formula	symmetry	case	method	volume [Å³/atom]	expt.
ordered MgZr₀.₅Ti₀.₅	P4mm	-	PET-OMAD-S (machine-learned potential)	21	-
Z phase (CrTaN)	-	-0.75% biaxial strain in the (001) plane	AM05	11	-
WC-type ZrSe	P6̄m2	-	GFN1-xTB (tight binding)	22	-
Pt₁₀RhIr	I4/mmm	-	optB86b-vdW	15	-
ordered Cs₀.₅Rb₀.₅VN₂	F4̄3m	-	SCAN	18	-
SnTl₂Te	I4̄2d	-	r²SCAN	39	-
Sn₂Ir₂Mg	P3̄m1	-	r²SCAN+D3(BJ)-ATM	19	-
CuNiYSi₂	I4̄m2	-	MACE-MPA-0 (machine-learned potential)	16	-
cubic Mg₂Si	-	+3% biaxial strain in the (110) plane	PET-OMAD-S (machine-learned potential)	22	unstrained Mg2Si (Fm-3m): volume = 21.34 Å³/atom (diffraction)
wolframite-type VInO₄	P2/c	-	MACE-MPA-0 (machine-learned potential)	11	VInO4 (Cmcm): volume = 13.53 Å³/atom (diffraction)
SnGe	P-6m2	+0.75% uniaxial strain along [0001]	r²SCAN	29	-
As₂Ga₂AlSb₅	R3m	-	HSE06	31	-